At the LDA level, beta-cobalt metal shows a density of 9.690 g/cc, an average nearest-neighbor distance of 2.426 Å, a cell length a of 3.431 Å and an avg. NN distance at the Co site (12 neighbors) of 2.426 Å. Experiment gives it a density of 8.8 g/cm³ (fcc, 298 K) and a = 3.54 Å (fcc, 300 K).

At the PBEsol level, AuNi2Ge (Fm-3m) shows a formation enthalpy of -0.08 eV per atom.

At the HSE06@PBE level, NbTaK2O6 (Pmm2) shows a theoretical Eg (direct) of 3.869 eV.

According to r2SCAN, Al2CaSi2 (P-3m1) has a lowest zone-center optical phonon frequency (negative if imaginary) of 127.6 cm^-1.

At the PW91 level, wurtzite aluminium nitride (P63mc) shows a theoretical Eg (direct) of 4.212 eV. In the lab, it shows a band gap of 6.2 eV (wurtzite, 298 K).

At the PET-OMAD-S (machine-learned potential) level, fluorite-type copper dialuminide shows an average volume per atom of 15.7 Å3/atom. Measurements on CuAl2 (I4/mcm) find a volume of 14.96 Å³/atom (diffraction).

At the LDA+SOC level, AlAg (P-6m2) (+1.6% (0001) biaxial strain) shows an electronic DOS in a window of about ±0.2 eV centered on the Fermi energy of 0.259 states/eV per atom and an average vF of 9.663 10⁵ m/s.

At the PBE level, MoHfCN (R3m) shows a density of 11.15 g/cc, an average nearest-neighbor distance of 2.201 Å, a cell length a of 3.162 Å, a cell parameter along the c axis of 15.50 Å and an avg. NN distance at the Hf site (6 neighbors) of 2.246 Å.

According to SevenNet-0 (machine-learned potential), carborundum (SiC) (Cm) has a formation enthalpy of 0.22 eV per atom. In experiments on SiC (phase not stated), the formation enthalpy is -15 kcal/mol (298 K).

According to PBE, MoW2O9 (Cmmm) (+2% (010) biaxial strain) has a cell length a of 7.594 Å, a lattice constant b of 12.79 Å, a cell parameter along the c axis of 3.899 Å, a density of 5.329 g/cc, an average nearest-neighbor distance of 1.927 Å and a distance from tungsten to the closest atom in its first coordination shell of 1.913 Å.

At the SCAN level, NbLaSn2O6 (P4/mmm) (remark: doubtful: so small a gap may close between the k-points) shows a theoretical Eg of 0.04 eV.

According to PBEsol, B20 cobalt monosilicide (P213) (remark: doubtful: it includes the strain energy of another functional's geometry) has a formation enthalpy of -0.71 eV per atom. Experiment gives it a formation enthalpy of -100 kJ/mol (298 K).